First-principles data

alpha-Fe, +4.5% biaxial strain parallel to (111) | DFT-r2SCAN | total magnetic moment per atom: 2.62 Bohr magnetons per atom; vs measured: unstrained Fe (Im-3m): saturation moment per atom 2.22 μB (from saturation magnetisation)
Na2CoO2F (P-3m1) | PBE+U | total magnetic moment per atom: 0.00 Bohr magnetons per atom
NaMnBi (P4/nmm), -0.75% biaxial strain parallel to (110) | DFT-PBE | total magnetic moment per atom: 0.00 Bohr magnetons per atom
MnAuSb (F-43m), in the MnPtSb lattice | revPBE | total magnetic moment per atom: 1.53 Bohr magnetons per atom
TiReFeCo (P4mm) | DFT (LDA) (remark: doubtful) | total magnetic moment per atom: 0.47 Bohr magnetons per atom
RbTiSSe (Pmm2) | DFT-PBE | total magnetic moment per atom: 0.25 Bohr magnetons per atom
Y2CoAg (P4/mmm), in the Ca2CoAg lattice | DFT-r2SCAN | total magnetic moment per atom: 0.18 Bohr magnetons per atom
Heusler MnFe2Al (Fm-3m), uniaxial [110] strain of +2.4% | DFT (LDA) (remark: not the ground state) | total magnetic moment per atom: 0.51 Bohr magnetons per atom; vs measured: unstrained MnFe2Al (Fm-3m): saturation moment per atom 0.33 μB (spontaneous magnetisation)
PdMnSbBi (P3m1), +0.75% biaxial strain parallel to (0001) | DFT-PBEsol | total magnetic moment per atom: 0.00 Bohr magnetons per atom
BaCaCr2O6 (P4/mmm), -2% biaxial strain parallel to (001) | DFT-PBE (remark: not the ground state; doubtful) | total magnetic moment per atom: 0.40 Bohr magnetons per atom
Ba2RuSnO6 (P4/mmm), -1% uniaxial strain along [100] | revTPSS | total magnetic moment per atom: 0.21 Bohr magnetons per atom
ordered FeSe0.25Te0.75 (P4mm), uniaxial [100] strain of -3% | PBE+D3(BJ) | total magnetic moment per atom: 0.99 Bohr magnetons per atom
Mn2Rh3Ni3 (P-4m2) | DFT-PBE | total magnetic moment per atom: 0.82 Bohr magnetons per atom
NaMnAs (P4/nmm), in the NaMnP lattice | AM05 | total magnetic moment per atom: 0.53 Bohr magnetons per atom
tetragonal BiFeO3 | DFT-PBE (remark: not the ground state) | total magnetic moment per atom: 0.98 Bohr magnetons per atom; vs measured: BiFeO3 (perovskite): saturation moment per atom 0.01 μB (in a saturating field, 5 K, weak ferromagnetism of canted antiferromagnet, epitaxial film, SQUID magnetometry)
Mn2Pt3Ni3 (P4mm), uniaxial [100] strain of +3% | DFT-r2SCAN | total magnetic moment per atom: 1.34 Bohr magnetons per atom